With rVV10, we obtain for β-iron selenide in P4/nmm (remark: doubtful: the cells may be in different spin or electronic states, so their differences needn't come from the stated change) a C44 of 10.80 GPa.
With PBE+U, we obtain for Cr3 Mn3 Na4 O12 in F222 a highest spin magnetic moment among all atomic sites of 3.730 μ_B.
With PBE, we obtain for Nb2 O8 Ta1 V1 in P2/m (ε_biax = -0.5% in the (100) plane) (remark: doubtful) a lattice constant b of 2.982 Å, a minimum first-shell distance around Nb of 1.898 Å and a first-shell Nb bond distance (max.) of 2.215 Å.
With PBEsol, we obtain for HfTi8 in Amm2 (+2% biaxial strain in the (001) plane, other dimensions held) an average nearest-neighbor distance of 2.705 Å, a minimum first-shell distance around Hf of 2.700 Å and a first-shell Hf bond distance (max.) of 3.068 Å.
Calculations on ordered CuIn0.5Al0.5O2 in P2/m with MACE-MPA-0 (machine-learned potential) yield a heat of formation of -1.7 eV per atom.
Calculations on Sc4YBN6 in P3m1 with r²SCAN yield a volume per atom of 14 A^3/atom.
With MACE-MPA-0 (machine-learned potential), we obtain for Au1 Cu1 Ga2 O4 in P-6m2 a C44 of 25.50 GPa, a Poisson's ratio (Voigt–Reuss–Hill average) of 0.339, an isotropic aggregate VP of 4.854 km/s, a transverse acoustic velocity vT in polycrystalline form of 2.394 km/s and a Debye temperature from elastic wave velocities of 348.8 K.
Experiment gives In2S3 (R-3c) a volume of 21.83 Å³/atom (diffraction). With LDA, we obtain for indium sulfide (In2S3) in Imm2 a volume per atom of 24 A^3/atom.